{"formula": "monoclinic ordered Ge₀.₂₅Si₀.₇₅(100) slab", "sg": "C2, no. 5", "case": "H-terminated 13.5 Å slab", "xc": "DFT (PBE)", "work function [eV]": 4.19}
{"formula": "orthorhombic VTi₃Si₂Ge₂", "sg": "Pmmm, no. 47", "case": "-1.6% biaxial strain in the (001) plane, indexed on the ordered cell", "xc": "DFT (PBE)", "lattice constant a [Å]": 3.532, "lattice constant b [Å]": 4.399, "lattice constant c [Å]": 7.635}
{"formula": "tetragonal ordered RbBr₀.₅I₀.₅", "sg": "P4/mmm, no. 123", "xc": "PBE+D4", "theoretical band gap [eV]": 4.06}
{"formula": "rhombohedral Al₂CTe", "sg": "R3m, no. 160", "case": "neutral carbon vacancy, 28 atoms per supercell", "xc": "DFT (r2SCAN)", "net spin moment of the cell [μB]": 2, "largest spin moment on one atom [μB]": 0.079}
{"formula": "Ga5P3AsSb", "sg": "Cm", "case": "neutral Ga vacancy (site 5 of 5), 30-atom cell, from the pure elements", "xc": "DFT-LDA", "remark": "doubtful: it includes the strain energy of another functional's geometry", "defect formation energy [eV]": 2.01}
{"formula": "monoclinic FePS₃", "sg": "C2/m, no. 12", "xc": "PBE0", "largest spin moment on one atom [μB]": 3.499, "observed": "ordered moment = 4.52 μB (monoclinic layered, single crystal, for Fe, 2 K, single-crystal neutron diffraction)"}
{"formula": "A15 V3Si", "sg": "Pm-3n", "case": "neutral V-on-Si antisite, 32-atom cell, Si-rich", "xc": "MACE-MPA-0 (machine-learned potential)", "defect formation energy [eV]": 2.36}
{"formula": "trigonal WSSe", "sg": "P3̄m1, no. 164", "case": "freestanding sheet, 3-layer-thick film", "xc": "PBE+D3(BJ)", "remark": "doubtful", "electron affinity [eV]": 3.56}
{"formula": "monoclinic ordered Hf₀.₅Ti₀.₅O₂(001) slab", "sg": "C2/m, no. 12", "case": "12.9 Å thick film", "xc": "DFT (r2SCAN)", "ionization energy [eV]": 7.02}
{"formula": "rhombohedral Zr₃Si₃N₈", "sg": "R3, no. 146", "xc": "PET-OMAD-S (machine-learned potential)", "elastic constant C44 [GPa]": 73.22, "Poisson's ratio (Hill average)": 0.294, "longitudinal speed of sound in a polycrystal [km/s]": 7.385, "transverse speed of sound in a polycrystal [km/s]": 3.990, "elastic Debye temperature [K]": 585.7}
{"formula": "alpha-Ca(110) slab", "case": "13.5 Å thick film", "xc": "MEAM (force field)", "surface energy [J/m2]": 0.47}
{"formula": "trigonal In₃P₂Sb(112̄0) slab", "sg": "P3m1, no. 156", "case": "8.7 Å thick film", "xc": "DFT (PBE)", "ionization energy [eV]": 4.92}
{"formula": "Zr3HfSe8", "sg": "Pmm2", "case": "sheet, 1 layer", "xc": "PET-OMat-S+D3(BJ) (machine-learned potential)", "cleavage energy [J/m2]": 0.36}
{"formula": "antifluorite Na₂S(111) slab", "case": "3.8 Å thick film", "xc": "HSE03", "theoretical band gap [eV]": 2.95}
{"formula": "orthorhombic Au₂NaKS₂", "sg": "Amm2, no. 38", "xc": "DFT (PBE)", "lattice constant a [Å]": 6.978, "lattice constant b [Å]": 6.033, "lattice constant c [Å]": 7.937, "density [g/cm³]": 5.169, "mean distance to the nearest neighbour [Å]": 2.568, "mean distance from Na to its 4 nearest neighbours [Å]": 3.057}
{"formula": "rhombohedral Zn₃HgCdS₅", "sg": "R3m, no. 160", "xc": "DFT (PBEsol)", "elastic constant C13 [GPa]": 47.91, "elastic constant C33 [GPa]": 130.5, "elastic constant C44 [GPa]": 18.09, "Poisson's ratio (Hill average)": 0.351, "longitudinal speed of sound in a polycrystal [km/s]": 4.392, "transverse speed of sound in a polycrystal [km/s]": 2.103}
{"formula": "LiCoPO4", "sg": "I-4", "case": "(100) surface, 9.5 Å film", "xc": "WC", "electron affinity [eV]": 5.13}
{"formula": "alpha-MoCl₃", "case": "freestanding sheet, 2-layer-thick film", "xc": "DFT-LDA", "electron affinity [eV]": 5.20}
{"formula": "γ-GeSi₂N₄", "xc": "GFN1-xTB (tight binding)", "volume [Å³/atom]": 9.5}
{"formula": "hexagonal Mg₂PBr", "sg": "P6̄m2, no. 187", "xc": "TPSS", "volume [Å³/atom]": 24.9}
{"formula": "trigonal Co₂NiSiGe", "sg": "P3m1, no. 156", "xc": "PET-OMat-S (machine-learned potential)", "lowest optical phonon at the zone centre (negative if imaginary) [cm⁻¹]": 134.5}
{"formula": "α-InCuSe₂", "case": "titanium substitutional on indium, 10% Ti substitution", "xc": "DFT (PBEsol)", "remark": "doubtful: the moment doesn't fit the electron count, so bands are partly filled on this k-mesh", "net spin moment of the cell [μB]": 0.750, "largest spin moment on one atom [μB]": 0.533}
{"formula": "trigonal Al₃CuNi(112̄0) slab", "sg": "P3̄m1, no. 164", "case": "8.1 Å thick film", "xc": "DFT-LDA", "theoretical band gap [eV]": 0.00}
{"formula": "RuTiO₄", "case": "(010) slab, ~13 Å thick ({110} of the parent tetragonal lattice), outermost O replaced by Se", "xc": "DFT (r2SCAN)", "net moment [μB/atom]": 0.33}